Computed values

GeO₆Si₂ [C222], -0.8% biaxial strain in the (001) plane; DFT (PBE) (remark: doubtful: it includes the strain energy of another functional's geometry); energy relative to the unstrained cell 2.955 meV/atom
GaIn₃N₆Sc₂ [P4mm]; PET-OMAD-S (machine-learned potential); lowest optical phonon at the zone centre (negative if imaginary) -117.2 cm⁻¹
LaRu2P2 [I4/mmm]; CHGNet 0.3.0 (machine-learned potential); volume 18 Å³/atom
fluorite-type Al2Cu [Fm-3m], -3% biaxial strain in the (001) plane, other dimensions held; DFT-LDA; density of states within about 0.2 eV of the Fermi level 0.270 states/eV per atom; mean Fermi velocity 11.31 10⁵ m/s; energy relative to the unstrained cell 22.06 meV/atom; mean in-plane stress, positive in tension -8.401 GPa
SSeZn₂ [R3m]; Stillinger-Weber (force field); volume 21 Å³/atom
GaAl2As3 [P3m1]; PET-MAD-S 1.6 (machine-learned potential); bulk modulus 67 GPa
A7 Sb, +2.4% biaxial strain in the (0001) plane; PBE+D3; volume 32 Å³/atom; vs measured: unstrained Sb (R-3m): volume = 29.96 Å³/atom (4 K, diffraction)
InGaAlP3 [Cm], -0.5% uniaxial strain along [010]; DFT (PBEsol); calculated smallest direct gap 1.584 eV
CuPt-ordered AlAs₂Ga, +1.5% uniaxial strain along [1-100]; DFT (PBE); volume 24 Å³/atom
CoCuFe₂ [Cmmm]; EAM (force field) (remark: without LO-TO splitting); top optical phonon 285 cm-1
In6PAs3Sb2 [P3m1], -1.2% biaxial strain in the (0001) plane; DFT (PBE); volume 25 Å³/atom
AlNi [C2/m]; DFT (PBE); mean distance from the Ni site to its 12 nearest neighbours 2.623 Å
Ge₃Si₃Ta₁₀ [Fmm2]; MACE-MPA-0 (machine-learned potential); shear modulus (Hill average) 128.0 GPa; Young's modulus (Hill average) 328.3 GPa; Poisson's ratio (Hill average) 0.282; longitudinal speed of sound in a polycrystal 5.578 km/s; transverse speed of sound in a polycrystal 3.073 km/s; elastic Debye temperature 403.3 K
RhCo2Cu2B2 [Pbam]; DFT (PBE); lattice constant a 6.137 Å; lattice constant b 8.634 Å; lattice constant c 2.655 Å
tetragonal BaO₃Ti [P4mm], +2% uniaxial strain along [100], other dimensions held; r2SCAN meta-GGA; energy relative to the unstrained cell 4.487 meV/atom; uniaxial stress, positive in tension 5.360 GPa
NbO₄Ta [P2₁/c]; DFT (PBEsol); density of states within about 0.4 eV of the Fermi level 0.437 states/eV per atom
Cl₈CoLi₆ Suzuki phase, -0.8% biaxial strain in the (111) plane; DFT (PBEsol); lattice constant a 10.10 Å; density 2.477 g/cm³; mean distance to the nearest neighbour 2.469 Å; shortest distance from Li to its first shell of neighbours 2.521 Å; longest distance from Li to its first shell of neighbours 2.533 Å; strain normal to the (111) plane 0.453 %; vs measured: unstrained Cl8CoLi6 (Fm-3m): a = 10.258 Å (powder, diffraction)
AlGa₂N₃ [P3m1], +4.5% biaxial strain in the (0001) plane, other dimensions held; DFT (PBEsol) (remark: without LO-TO splitting); top optical phonon 695 cm-1
L12 AuPd₃, -1% biaxial strain in the (110) plane; DFT (PBE) (remark: without LO-TO splitting); top optical phonon 197 cm-1
AlBGaP₃ [P3m1]; DFT (PBE); calculated smallest direct gap 0.743 eV
SSeZr, 2D slab, +1% biaxial strain in its plane; r2SCAN meta-GGA; hole mass (harmonic mean over directions) 0.227 m_e
RuIr [P3m1]; DFT (PBEsol); energy of formation 0.0 eV/atom
Co₂Cu₃ [R3̄m], +3% biaxial strain in the (0001) plane, other dimensions held; EAM (force field); energy relative to the unstrained cell 19.47 meV/atom; mean in-plane stress, positive in tension 8.254 GPa
anatase-type O₂Zr [I4₁/amd], -1% biaxial strain in the (110) plane; DFT-LDA (remark: doubtful); hole mass (harmonic mean over directions) 1.673 m_e